Q: What does HSE give for MgPbZn$_{2}$Te$_{4}$ (P-4m2)?
A: The calculated band gap is 1.38 eV.

Q: What does RPBE give for LaScGa2O6 (P4/mmm) (on the lattice of LaYGa2O6)?
A: The calculated band gap is 1.81 eV.

Task: estimate the GW (G₀W₀@PBEsol) result for α-NaAlO$_{2}$ (+2.4% biaxial (0001) strain at constant perpendicular cell length).
Answer: calculated band gap 6.76 eV

Q: What does GW (G₀W₀@PBE) give for LaYS$_{3}$ (P3m1) (+2.4% [0001] uniaxial strain)?
A: The calculated band gap is 3.32 eV.
In experiments on unstrained LaYS3 (P21/m), the band gap is 2.0 eV (at an unstated temperature).

Task: estimate the HSE06@PBE result for GaAl4As5 (Cm).
Answer: calculated band gap 2.08 eV

Q: What does GW (G₀W₀@PBE) give for wurtzite GaP (P63mc)?
A: The calculated band gap is 2.04 eV.
Experiment gives GaP (P63mc) a band gap of 2.19 eV (nanostructure, film, 10 K, photoluminescence excitation).

Q: What does GGA-PBE give for AuIn4 (C2/m) (-1% biaxial strain in the (100) plane)?
A: The calculated band gap is 0.00 eV.

Q: What does GGA-PBEsol give for K$_{2}$Zn$_{3}$Te$_{4}$ (P-43m) (P = 1 GPa)?
A: The calculated band gap is 0.80 eV.

Task: estimate the GGA-PBEsol result for Sr2ZrHfO6 (P4mm).
Answer: calculated band gap 3.46 eV

Task: estimate the MS2 result for NaPt$_{4}$Sb$_{2}$ (R-3m).
Answer: calculated band gap 0.00 eV

Q: What does GGA-PBE give for Ge$_{4}$S$_{7}$Se (R3m) (fixed Sn$_{4}$S$_{7}$Se cell) (remark: doubtful: the gap is so narrow that the bands may be crossed or inverted)?
A: The calculated band gap is 0.03 eV.

Task: estimate the GW (G₀W₀@PBE) result for Al$_{2}$AsSb (P3m1).
Answer: calculated band gap 0.73 eV

Task: estimate the r²SCAN0 result for HfVO$_{4}$ (P-4m2).
Answer: calculated band gap 2.27 eV

Q: What does BLYP give for ZrTiSi$_{2}$ (Cmmm) (fixed NbTiSi$_{2}$ cell)?
A: The calculated band gap is 0.00 eV.

Q: What does HSE give for SrCaHf$_{2}$O$_{6}$ (I-42m)?
A: The calculated band gap is 5.78 eV.

Task: estimate the r²SCAN result for Ir$_{2}$PtCoSi$_{4}$ (Pm).
Answer: calculated band gap 0.00 eV

Q: What does GGA-PBEsol give for ScZnInO$_{4}$ (R3m)?
A: The calculated band gap is 1.77 eV.

Task: estimate the GGA-PBE result for TiNbN$_{2}$ (P4/mmm) (fixed HfTiN$_{2}$ cell).
Answer: calculated band gap 0.00 eV

Q: What does GW (G₀W₀@LDA) give for fluorite-type MgF2 (Fm-3m) (at 4 GPa)?
A: The calculated band gap is 11.11 eV.
In the lab, MgF2 (P42/mnm) at ambient pressure shows a band gap of 12.4 eV (reflectance).

Task: estimate the AM05 result for Pt$_{2}$TlS$_{3}$ (P-3m1) (+1.5% (0001) biaxial strain).
Answer: calculated band gap 0.77 eV

Q: What does GW (G₀W₀@PBE) give for SrTiO$_{3}$ (Amm2)?
A: The calculated band gap is 3.45 eV.
Experimentally, SrTiO3 (perovskite) has a band gap of 3.2 eV (n-type anode, band-gap light photon energy).

Q: What does SCAN give for Co$_{3}$PtGeSi$_{3}$ (R3)?
A: The calculated band gap is 0.00 eV.

Task: estimate the GGA-PBEsol result for Sn$_{2}$PbSi$_{5}$ (Pm) (+1.2% (001) biaxial strain).
Answer: calculated band gap 0.00 eV

Task: estimate the mBJ result for cubic PbTiO3 (Pm-3m) (at 2.5 GPa).
Answer: calculated band gap 2.22 eV